Computed values

C7 Pb1 Si4 in P-6, at a pressure of 3 GPa; GLLB-SC; calculated bandgap: 1.01 eV
ordered BaHg0.5Zn0.5O2 in P4/mmm, (001) in-plane biaxial strain of +2%; DFT (PBE); E(ε) − E(0): 6.172 meV/atom; direction-averaged in-plane stress σ_ip (positive for tension): 2.620 GPa
Mg3 S1 Se5 Zn3 in Cm, (001) in-plane biaxial strain of +0.75%; DFT (PBE); volume per atom: 24.8 Å3/atom
Al4 As2 N1 Sb1 in R3m; MACE-MPA-0 (machine-learned potential) (remark: without LO-TO splitting); highest-frequency Γ mode without LO–TO splitting: 674 1/cm
Al1 In1 N7 Sc5 in Cm; PET-OMat-S (machine-learned potential); enthalpy of formation: -1.49 eV atom⁻¹
Hf1 O8 Ti2 V1 in Cmmm, (010) in-plane biaxial strain of +0.8%; DFT (LDA); magnetization M: 0.08 Bohr magnetons per atom
Al3 Bi1 O6 in R3; DFT (PBE); directionally averaged hole effective mass (harmonic mean): 1.894 m₀
Cr1 O3 Ti1 in R3c; DFT (PBE); volume per atom: 10.1 Å3/atom
ordered AlSe0.5S0.5 in P-6m2, (0001) in-plane biaxial strain of +2.25%, no out-of-plane cell relaxation; HSE06@PBE; calculated bandgap: 1.93 eV
β-quartz germanium oxide, at a pressure of 6 GPa; DFT (PBE); length of lattice vector a: 5.242 angstrom; mass per unit volume: 3.677 g/cm^3; vs lab value: GeO2 (rutile, P42/mnm) at ambient pressure: density 6.2777 g/cm³ (298 K, X-ray density)
ordered Sn0.75Si0.25O2 in Cmmm, at a pressure of 10 GPa; DFT (PBE); largest Sn–ligand distance in the first coordination shell: 2.083 angstrom; (V − V_0)/V_0: -4.537 %
L12 ScAl3 in Pm-3m; LAK; electronic DOS in a window of about ±0.2 eV centered on the Fermi energy: 0.272 states/eV per atom
Mg5S4Se in I-4m2; PBEsol+D3(BJ); calculated bandgap: 3.01 eV
Li2BiNbS6 in R3; SevenNet-l3i5 (machine-learned potential); volume per atom: 20.9 Å3/atom
Al1 B1 N2 in P3m1, at a pressure of 2 GPa; DFT (LDA) (remark: without LO-TO splitting); highest-frequency Γ mode without LO–TO splitting: 1043 1/cm
β-HGaO2 in Pmn21, (001) in-plane biaxial strain of +2%; PET-OMat-S (machine-learned potential); volume per atom: 8.5 Å3/atom; vs lab value: unstrained HGaO2 (Pnma): volume 8.19 Å³/atom (diffraction)
Ga4P2AsSb in Cm; DFT (PBE); minimum distance from As to its nearest neighbors: 2.440 angstrom; largest As–ligand distance in the first coordination shell: 2.512 angstrom
Br1 Cl2 La1 in Pm, uniaxial strain ∥ [100]: +3%, transverse dimensions constant; PBE0@PBE; calculated bandgap: 6.79 eV
Ta1 Zn2 in Fd-3m; SevenNet-l3i5 (machine-learned potential); volume per atom: 15.0 Å3/atom
Al3 Co2 Mn3 in P-6m2; DFT (PBEsol); magnetization M: 1.30 Bohr magnetons per atom
Na6 O1 S5 in P3, under uniaxial strain of +1% in the [1-100] direction; WC; volume per atom: 21.9 Å3/atom
Mg2ZnO3 in Pmmm; DFT (PBEsol); calculated bandgap: 2.33 eV
SbAlP2 in R3m; DFT (LDA); enthalpy of formation: -0.01 eV atom⁻¹
Mo1 Se1 Te1 in P63mc, at a pressure of 4 GPa; rev-vdW-DF2; length of lattice vector a: 3.367 angstrom; cell parameter along the c axis: 12.95 angstrom; mass per unit volume: 7.904 g/cm^3; avg. NN distance r_NN: 2.592 angstrom; minimum distance from Mo to its nearest neighbors: 2.534 angstrom; largest Mo–ligand distance in the first coordination shell: 2.707 angstrom
Cu1 In2 Li1 in F-43m; DFT (LDA); electronic DOS in a window of about ±0.2 eV centered on the Fermi energy: 0.272 states/eV per atom
Fe2 Ni3 Pt3 in P-4m2; PET-OMat-S (machine-learned potential); C44: 120.5 GPa; isotropic Poisson ratio (VRH): 0.180; speed of sound (longitudinal, polycrystalline): 4.123 km s⁻¹; isotropic aggregate V_S: 2.574 km s⁻¹; Debye temperature Θ_D from the average sound velocity: 360.2 K
L10 CoNi in P4/mmm, at 10 GPa; DFT (r2SCAN); volume per atom: 10.2 Å3/atom
Cd1 Hg1 Te3 Zn1 in Imm2, (001) in-plane biaxial strain of +3%, no out-of-plane cell relaxation; DFT (r2SCAN) (remark: doubtful); E(ε) − E(0): 15.30 meV/atom
Cu2 S4 Ta1 Tl1 in Ama2, (001) in-plane biaxial strain of -1.2%; CHGNet 0.3.0 (machine-learned potential); volume per atom: 24.3 Å3/atom; vs lab value: unstrained Cu2 S4 Ta1 Tl1 (Ama2): volume 23.07 Å³/atom (diffraction)
LuRuB in P-62m; PET-MAD-S 1.6 (machine-learned potential); C11: 181.3 GPa; C12: 184.1 GPa; C13: 95.69 GPa; C33: 283.8 GPa; C44: 103.3 GPa
C1 Fe4 Sn1 Zr2 in P4/mmm; DFT (PBEsol) (remark: doubtful); electronic DOS in a window of about ±0.2 eV centered on the Fermi energy: 0.330 states/eV per atom
Ni2 Pd1 Si3 in P4mm; TPSS; calculated bandgap: 0.00 eV